Computed values

Formula & Symmetry & System & Method & Remark & Result & experiment \\
\hline
La1 Mo1 O6 Sb1 & P21/m, no. 11 & - & r2SCAN, with faces that a learned potential relaxed and DFT didn't & - & formation energy of a 5 nm particle, from slabs that a learned potential relaxed and DFT didn't -2.377 eV per atom & - \\
Sb1 Si2 Te1 Zr2 & P4mm, no. 99 & - & DFT (r2SCAN) & - & shear modulus 70 GPa; Young's modulus 171 GPa & - \\
Cu12Ga5Al7S24 & P1 & - & DFT (r2SCAN) & - & volume 18.5 Å³/atom & - \\
Fe7 Mn2 Si3 & Cmcm, no. 63 & - & DFT (r2SCAN) & - & largest atomic moment 2.89 μB; magnetisation 1.87 T; size of the spin polarisation at Fermi level 7 %; lead of parallel spins over the best other order 38 meV per magnetic atom & - \\
Ca4TeS3 & P21/m & - & hybrid DFT (HSE06) & - & calculated band gap 2.22 eV & - \\
silver bismuthate (AgBiO3) & Pnn2, no. 34 & - & DFT (r2SCAN) & - & volume 15.3 Å³/atom & AgBiO3 (R-3): volume 14.81 Å³/atom (diffraction) \\
calcium pyroarsenate (Ca2As2O7) & P21, no. 4 & - & DFT (r2SCAN) & - & net magnetic moment 0.00 μB/atom & - \\
cubic LaAlO3 & Pm-3m & - & DFT (r2SCAN) & - & volume 10.9 Å³/atom & volume 11.08 Å³/atom (diffraction) \\
silver bifluoride (AgHF2) & P4/mbm, no. 127 & - & DFT (r2SCAN) & - & net magnetic moment 0.00 μB/atom & - \\
Co1 Fe2 Te3 Tl1 & P21/m, no. 11 & - & DFT (r2SCAN) & 57% if the elements aren't told apart & share of the equilibrium shape on its main form of face 21 % & - \\
Au1 Bi10 La1 O28 Ta4 & P1, no. 1 & (001) surface plane & DFT (r2SCAN) & perhaps lowered by a distortion & surface energy 0.68 J/m2 & - \\
LiCuAl2 & Fm-3m & (331) surface & DFT (r2SCAN) & - & work function 3.49 eV & - \\
Cd1 O3 Po1 & R-3, no. 148 & (01-12) surface plane & DFT (r2SCAN) & - & surface energy 0.49 J/m2 & - \\
N1 O1 Ti2 & P-62m, no. 189 & (10-12) surface plane & the study of adsorption in HSE06 (starting from r2SCAN's structures) & - & adsorption energy of H by HSE06 -0.83 eV & - \\
Be1 S2 Zn1 & I-42d, no. 122 & - & DFT (r2SCAN) & - & density 3.42 g/cm³; energy above competing phases 13 meV/atom; cohesive energy 3.88 eV/atom & - \\
Gd1 Pb11 Sb1 Te17 & P1, no. 1 & (12-1) surface plane & r2SCAN+rVV10 & may be polar & surface energy 0.39 J/m2 & - \\
Al8 Cs1 K1 La2 Mg8 N16 & I4/m, no. 87 & ISPIN = 1 & DFT (r2SCAN) & - & volume 12.7 Å³/atom & - \\
Ca3 O13 Sr2 V3 & P-1, no. 2 & (01-1) surface plane & r2SCAN+U & - & adsorption energy of H on an anion 0.14 eV & - \\
Ir2 Ni5 Zn1 & P4/mmm, no. 123 & - & DFT (r2SCAN) & - & net magnetic moment 0.63 μB/atom & - \\
Al2 Ge1 Ti1 & I-4m2, no. 119 & (112) surface plane & DFT (LDA) & - & surface energy 1.36 J/m2 & - \\
Ir4 Mn5 Pd1 Rh1 & I4mm, no. 107 & - & DFT (r2SCAN) & - & shear modulus 125 GPa; Young's modulus 313 GPa & - \\
Cd1 Mg3 Te4 & P-43m, no. 215 & - & HSE06+D3 & - & calculated band gap 2.90 eV & Cd1 Mg3 Te4 (alloy, F-43m): band gap 2.8 eV (film) \\
AuSbTe & P213 & - & DFT (r2SCAN) & - & density 9.17 g/cm³; cohesive energy 2.80 eV/atom; states at Fermi level 0.515 per eV per atom & - \\
Cd3 Mg1 S4 & P-43m, no. 215 & - & r2SCAN+rVV10 & - & density 4.18 g/cm³; energy above competing phases 17 meV/atom; cohesive energy 3.25 eV/atom & - \\
Ag1 Mo1 O8 Te1 V1 & P-1, no. 2 & - & hybrid DFT (HSE06) & - & calculated band gap 3.48 eV & - \\
Br1 H2 I1 & Pmn21, no. 31 & - & r2SCAN+rVV10 & - & volume 24.9 Å³/atom & - \\
Cd1 Cu2 Se4 Si1 & P-42m, no. 111 & - & r2SCAN+rVV10 & - & net magnetic moment 0.00 μB/atom & - \\
PdPS & Pbcn & - & DFT (r2SCAN) & - & density 5.01 g/cm³; energy above competing phases -57 meV/atom; cohesive energy 3.99 eV/atom & density 5.13 g/cm³ (single crystal, directly measured) \\
Al7 Cr1 O48 Ta16 & Cmmm, no. 65 & - & hybrid DFT (HSE06) & - & calculated band gap 1.15 eV & - \\
Hf3 Sb1 Si4 Te1 & Cmcm, no. 63 & - & DFT (r2SCAN) & - & formation energy -0.59 eV/atom & - \\
B5 Ge1 Si1 & Cm, no. 8 & - & DFT (r2SCAN) & - & electronic permittivity by r2SCAN 9.25 & - \\
Ac2 C1 N2 O2 & Cmce, no. 64 & - & DFT (r2SCAN) & - & volume 16.3 Å³/atom & - \\